DFT results

Calculations on a (100)-oriented surface of K2PtH4 [I4/mmm, tetragonal] (8.5 Å thin film) with PBEsol yield an ionization energy of 4.99 eV.
With PBE, we obtain for a sheet of NbWS4 [Cm] (2 layers) a vacuum work function of 5.92 eV.
Calculations on a neutral phosphorus-on-arsenic antisite defect (site 2 of 2) in In4GaP3As2 [Cm, monoclinic] (30-atom host supercell, chemical potentials taken from the elemental phases) with PET-OMat-S (machine-learned potential) yield a defect formation energy of -0.04 eV.
With r²SCAN+rVV10, we obtain for YRh2Ge2 [I4/mmm, tetragonal] a mean atomic volume of 17.2 Å^3/atom. In experiments on YRh2Ge2 (I4/mmm), the volume is 17.18 Å³/atom (diffraction).